{"compound": "Ti₅MoCo₄", "space_group": "#123", "system": "(110) plane strained biaxially by +0.75%", "method": "EAM (force field)", "remark": "without LO-TO splitting", "top optical phonon [cm-1]": 270}
{"compound": "SrAg₂Ga₂", "space_group": "#139", "method": "r²SCAN", "density of states within about 0.2 eV of the Fermi level [states/eV per atom]": 0.443}
{"compound": "SrInF₆", "space_group": "#225", "method": "DFT-LDA", "Poisson's ratio (Hill average)": 0.390}
{"compound": "B2 AlCo", "space_group": "Pm-3m", "method": "HISS", "remark": "doubtful", "volume [Å³/atom]": 10.9}
{"compound": "LaYInAl", "space_group": "F-43m", "method": "r²SCAN", "remark": "without LO-TO splitting", "top optical phonon [cm-1]": 204}
{"compound": "MgFeF₆", "space_group": "#148", "system": "(0001) plane strained biaxially by +2.4%", "method": "r²SCAN", "remark": "doubtful: two programs disagree under PBEsol", "lattice constant a [Å]": 5.150, "lattice constant c [Å]": 13.07, "density [g/cm³]": 3.220, "mean distance to the nearest neighbour [Å]": 1.852}
{"compound": "BaIrRhO₆", "space_group": "#149", "method": "DFT-LDA", "density of states within about 0.2 eV of the Fermi level [states/eV per atom]": 0.666}
{"compound": "Ba₄O₃F", "space_group": "#221", "method": "GGA-PBEsol", "remark": "without LO-TO splitting", "top optical phonon [cm-1]": 229}
{"compound": "Rb₅H₄Cl", "space_group": "#71", "method": "HSE", "bulk modulus [GPa]": 12}
{"compound": "CdGa₂SnAs₄", "space_group": "#121", "method": "rev-vdW-DF2", "volume [Å³/atom]": 26.6}
{"compound": "LaScCS", "space_group": "#160", "method": "r²SCAN+SOC", "energy of formation [eV/atom]": -1.38}
{"compound": "NiSn3Pb", "space_group": "C2221", "method": "PET-OMat-S (machine-learned potential)", "highest zone-centre vibration of the computed cell [cm⁻¹]": 182.9}
{"compound": "ZrPt₃S₈", "space_group": "#164", "method": "rVV10", "shear modulus (Hill average) [GPa]": 32.33, "Young's modulus (Hill average) [GPa]": 79.64, "elastic constant C11 [GPa]": 171.7, "elastic constant C12 [GPa]": 47.69, "elastic constant C13 [GPa]": 23.43}
{"compound": "Sr4Zn", "space_group": "I4/mmm", "method": "AM05", "energy of formation [eV/atom]": 0.02}
{"compound": "Sr2AgO2I", "space_group": "R-3m", "method": "PET-MAD-S 1.6 (machine-learned potential)", "volume [Å³/atom]": 24.8}
{"compound": "La₂ZnO₂", "space_group": "#139", "method": "HSE", "elastic constant C33 [GPa]": 84.38, "elastic constant C44 [GPa]": 9.17, "Poisson's ratio (Hill average)": 0.324, "longitudinal speed of sound in a polycrystal [km/s]": 3.969, "transverse speed of sound in a polycrystal [km/s]": 2.025, "elastic Debye temperature [K]": 240.8}
{"compound": "Zn5AuCu2", "space_group": "I4/mmm", "system": "on the lattice of Pd5AuCu2", "method": "HSE", "calculated band gap [eV]": 0.00}
{"compound": "Ca4TeSBr2", "space_group": "P2/m", "method": "optPBE-vdW", "energy of formation [eV/atom]": -1.78}
{"compound": "BaAu₂P₂", "space_group": "#11", "method": "PET-OMat-S (machine-learned potential)", "volume [Å³/atom]": 21.5}
{"compound": "Au₂AgZn", "space_group": "#123", "system": "under 9 GPa", "method": "BLYP", "remark": "doubtful: it relaxed to a cell whose proportions differ from the given one's by over 8%", "calculated band gap [eV]": 0.00}
{"compound": "SnPtO₄", "space_group": "#43", "method": "GGA-PBEsol", "mean electron mass [m_e]": 0.48}
{"compound": "ScSn2TaO6", "space_group": "Amm2", "method": "r²SCAN", "hole mass (harmonic mean over directions) [m_e]": 0.602}
{"compound": "La₂Br₄ICl", "space_group": "#38", "system": "+1.2% shear, axes [010] and [100]", "method": "M05", "calculated band gap [eV]": 4.35}
{"compound": "cubic GaN", "system": "(110) plane strained biaxially by -2%", "method": "GGA-PBEsol", "volume [Å³/atom]": 11.1, "experiment": "unstrained GaN (P63mc): volume = 11.52 Å³/atom (diffraction)"}